Simulation summary

GGA-PBE run on Nb₂Si (#164) finished: electronic density of states near the Fermi level (within about 0.2 eV) = 0.520 states/eV per atom, average electron speed at the Fermi level = 5.748 10⁵ m/s
r²SCAN run on AlSb (Pm-3m) finished: average volume per atom = 22 Å³/atom [experiment: AlSb (F-43m): volume = 28.86 Å³/atom (diffraction)]
r²SCAN+D3(BJ) run on BiSbS₃ (#71) finished: average volume per atom = 25 Å³/atom
PET-OMat-S+D3(BJ) (machine-learned potential) run on Ga4TeSe2S (R3m) finished: formation energy per atom = -0.5 eV per atom
GGA-PBE run on Sn₂Cu₃Ni₃ (#166), at 20 gigapascals finished: average volume per atom = 12 Å³/atom
GGA-PBEsol run on WP (#187), biaxially strained by -1.5% in the (0001) plane finished: theoretical energy gap = 0.0 eV [experiment: unstrained WP (Pnma): band gap = 0 eV (a metal, no gap)]
LDA run on Ga₂PSb (#156) finished: electronic density of states near the Fermi level (within about 0.2 eV) = 0.064 states/eV per atom
r²SCAN run on Al₈Fe₄Th (#139) finished: theoretical energy gap = 0.0 eV